Calculated properties

Compound & Symmetry & Method & Remark & Result & lab value \\
\hline
double perovskite Mn$_2$CrSbO$_6$ & - & r²SCAN+U & - & site magnetic moment (max.) 4.21 Bohr magnetons; magnetic polarization J 0.00 T; energy by which FM order is favored over the best competing order -20 meV per magnetic atom & ordered moment = 4.8 μB (for Mn, 2 K, neutron powder diffraction) \\
VFe$_6$Ge & R-3m & r2SCAN meta-GGA & - & site magnetic moment (max.) 2.71 Bohr magnetons; magnetic polarization J 1.61 T; unsigned degree of spin polarisation at E$_F$ 49 % & - \\
Cr(BF$_4$)F & C2/c & r²SCAN+U & the magnetic order is undecided & site magnetic moment (max.) 3.10 Bohr magnetons; magnetic polarization J 0.49 T; energy by which FM order is favored over the best competing order 0.0 meV per magnetic atom & - \\
CeNiIn & P-62m & r2SCAN meta-GGA & the magnetic order is undecided & site magnetic moment (max.) 0.81 Bohr magnetons; magnetic polarization J 0.12 T; unsigned degree of spin polarisation at E$_F$ 50 %; energy by which FM order is favored over the best competing order 1 meV per magnetic atom & - \\
Cr$_2$TiO$_5$ & Cmcm & r²SCAN+U & - & site magnetic moment (max.) 2.40 Bohr magnetons; magnetic polarization J 0.79 T; energy by which FM order is favored over the best competing order 4 meV per magnetic atom & - \\
PbMn4O8 & C2/m & r²SCAN+U & - & site magnetic moment (max.) 3.11 Bohr magnetons; magnetic polarization J 1.09 T; unsigned degree of spin polarisation at E$_F$ 89 %; energy by which FM order is favored over the best competing order 12 meV per magnetic atom & - \\
Fe2C & Pnnm & optB88-vdW & - & site magnetic moment (max.) 1.54 Bohr magnetons; magnetic polarization J 1.30 T; unsigned degree of spin polarisation at E$_F$ 54 %; energy by which FM order is favored over the best competing order 83 meV per magnetic atom & Fe2C (ε): saturation moment per atom = 1.15 μB \\
ZrTi2Sb & Cmcm & r2SCAN meta-GGA & - & site magnetic moment (max.) 0.71 Bohr magnetons; magnetic polarization J 0.00 T; unsigned degree of spin polarisation at E$_F$ 0.00 %; energy by which FM order is favored over the best competing order -28 meV per magnetic atom & - \\
Mg$_3$NiO$_4$ & R-3m & r2SCAN meta-GGA & the magnetic order is undecided & site magnetic moment (max.) 1.64 Bohr magnetons; magnetic polarization J 0.32 T; energy by which FM order is favored over the best competing order 0.0 meV per magnetic atom & - \\
β-Na$_2$CuP$_2$O$_7$ & - & r²SCAN+U & - & site magnetic moment (max.) 0.73 Bohr magnetons; magnetic polarization J 0.00 T; energy by which FM order is favored over the best competing order -2 meV per magnetic atom & - \\
Sc$_2$Zr$_3$N$_4$ & P-3m1 & r2SCAN meta-GGA & the magnetic order is undecided & site magnetic moment (max.) 0.06 Bohr magnetons; magnetic polarization J 0.04 T; unsigned degree of spin polarisation at E$_F$ 29 % & - \\
Ti$_2$V$_2$O$_7$ & P-1 & r2SCAN meta-GGA & - & site magnetic moment (max.) 1.43 Bohr magnetons; magnetic polarization J 0.00 T; energy by which FM order is favored over the best competing order -9 meV per magnetic atom & - \\